DFT results

## Be4UN4 [I4/m]
r²SCAN results
maximum atomic magnetic moment μ_max: 1.60 Bohr magnetons
μ_0M_s: 0.00 T
lowest energy among non-FM spin configurations, referenced to FM: -12 meV per magnetic atom

## Li3FeF6 [C2/m]
r²SCAN+U results
remark: the magnetic order is undecided
maximum atomic magnetic moment μ_max: 4.07 Bohr magnetons
μ_0M_s: 0.56 T
lowest energy among non-FM spin configurations, referenced to FM: -0.2 meV per magnetic atom

## CoMn2Ni [P4/mmm, no. 123]
r²SCAN results
maximum atomic magnetic moment μ_max: 3.42 Bohr magnetons
unsigned degree of spin polarisation at E_F: 78 %
lowest energy among non-FM spin configurations, referenced to FM: 125 meV per magnetic atom

## FeO7RuY2 [Imma, no. 74]
r²SCAN+U results
maximum atomic magnetic moment μ_max: 3.95 Bohr magnetons
μ_0M_s: 0.18 T
unsigned degree of spin polarisation at E_F: 100 %
lowest energy among non-FM spin configurations, referenced to FM: -150 meV per magnetic atom

## nickel hydroxide [Pmn2_1, no. 31]
r²SCAN results
maximum atomic magnetic moment μ_max: 1.63 Bohr magnetons
μ_0M_s: 0.00 T
lowest energy among non-FM spin configurations, referenced to FM: -39.9 meV per magnetic atom
experiment: Ni(OH)2 (beta, brucite type, P-3m1): ordered moment 2 μB (powder, for Ni, neutron diffraction)

## FeNiO4Rb2 [Pc, no. 7]
r²SCAN+U results
maximum atomic magnetic moment μ_max: 3.62 Bohr magnetons
μ_0M_s: 0.17 T
lowest energy among non-FM spin configurations, referenced to FM: -340 meV per magnetic atom

## Na2LiFe2O5 [P1]
r²SCAN results
maximum atomic magnetic moment μ_max: 3.46 Bohr magnetons
μ_0M_s: 0.10 T
lowest energy among non-FM spin configurations, referenced to FM: -150 meV per magnetic atom

## InMn3O5 [R3m, no. 160]
r²SCAN+U results
maximum atomic magnetic moment μ_max: 4.03 Bohr magnetons
μ_0M_s: 0.00 T